Sn (Imma), -3% isotropic strain within the (001) plane by DFT-LDA -> V/N 25.4 A^3/atom [measured: unstrained Sn (I41/amd): volume = 27.06 Å³/atom (298 K, diffraction)]
NiCo9Al2 (P-3m1), pressurized to 2.5 GPa by DFT (PBEsol) -> V/N 10.7 A^3/atom
MnS (I-4m2), -0.75% isotropic strain within the (001) plane by PET-OMat-S (machine-learned potential) -> V/N 22.5 A^3/atom [measured: unstrained MnS (F-43m): volume = 21.95 Å³/atom (diffraction)]
BaReO3 (P6_3mc), +1% isotropic strain within the (0001) plane by DFT (PBEsol) -> V/N 15.6 A^3/atom
Ga5AlN6 (P31m) by DFT (PBEsol) -> V/N 11.2 A^3/atom
wurtzite AlN (P63mc) by revPBE+D3(BJ) -> V/N 10.3 A^3/atom [measured: volume = 10.43 Å³/atom (diffraction)]
CrTaC2 (P4/mmm) by MACE-MPA-0 (machine-learned potential) -> V/N 10.0 A^3/atom
ZnI2O6 (P2_1), +0.75% isotropic strain within the (001) plane by DFT (PBEsol) -> V/N 14.4 A^3/atom
cubic SnTe, pressurized to 6 GPa by DFT (PBEsol) -> V/N 28.1 A^3/atom [measured: SnTe (Fm-3m) at ambient pressure: volume = 31.45 Å³/atom (diffraction)]
RhIrO4 (Cmmm), +1% biaxial strain in the (100) plane by PET-MAD-S 1.6 (machine-learned potential) -> V/N 10.7 A^3/atom
CdZn5Se6 (P3m1) by r2SCAN+rVV10 -> V/N 23.4 A^3/atom
La2ScAl3O9 (Cmmm) by r2SCAN meta-GGA -> V/N 10.4 A^3/atom